According to evGW0@r2SCAN, rhombohedral BaLa2O6Sn (R-3) has a calculated minimum vertical band gap of 5.974 eV.
According to HSE06 hybrid DFT, orthorhombic Ge6S2Se3SnTe2 (Imm2) has a calculated minimum vertical band gap of 0.324 eV.
At the GGA-PBEsol level, hexagonal As2Ba3Sb (P-62m) (-2.4% isotropic strain within the (10-10) plane) (remark: doubtful: the gap is so narrow that the bands may be crossed or inverted) shows a calculated minimum vertical band gap of 0.377 eV.
At the HSE06 hybrid DFT level, CdHfO3 (R-3) shows a calculated minimum vertical band gap of 4.747 eV.
At the HSE06 hybrid DFT level, tetragonal BiFrMn (P4/nmm) (lattice fixed to that of FrMnSb) shows a calculated minimum vertical band gap of 1.009 eV and a largest atomic spin magnetic moment of 4.334 μB.
As measured, AlGa2N3 (alloy, P63mc) has a band gap of 4.09 eV (film, photoluminescence peak). According to HSEsol, orthorhombic AlGa2N3 (Cmc2_1) (lattice fixed to that of AlIn2N3) has a calculated minimum vertical band gap of 2.339 eV.
At the rVV10 level, C4H11NO2S (Pmn21) (+1.12% shear strain between [100] and [001]) shows a calculated minimum vertical band gap of 5.908 eV.
At the WC level, tetragonal AgCdPS4 (I-4) shows a calculated minimum vertical band gap of 2.329 eV.